At the DD-RSH-CAM level, RbCdBiBr6 [P312] (using the CsCdBiBr6 cell parameters) shows a calculated smallest direct gap of 5.717 eV.
At the r2SCAN+rVV10 level, orthorhombic Cd2SnO4 shows a calculated smallest direct gap of 1.036 eV.
At the non-SCC DFTB+LJ (tight binding) level, C18H12F4 [P-1] (-1% uniaxial strain along [010]) shows a calculated smallest direct gap of 2.157 eV.
According to PBE0, CuNbO3 [P21/c] has a calculated smallest direct gap of 2.729 eV and a median energy of the optical transitions of 7.130 eV. As measured, CuNbO3 (C2/m) has a smallest direct gap of 2.09 eV (powder, diffuse reflectance).
At the RS-DDH level, InScCl6 [C2] shows a calculated smallest direct gap of 6.108 eV.
According to LDA, Ge2OF2 [P42/nmc] has a calculated smallest direct gap of 2.689 eV.
According to HSE, scheelite-type BaWO4 [I41/a] (+4.5% shear strain between [001] and [110]) has a calculated smallest direct gap of 6.372 eV, an energy relative to the unstrained cell of 2.972 meV/atom and a shear stress of 1.215 GPa.
According to LDA, Mg3Cd3Se5Te [P3m1] has a calculated smallest direct gap of 0.265 eV.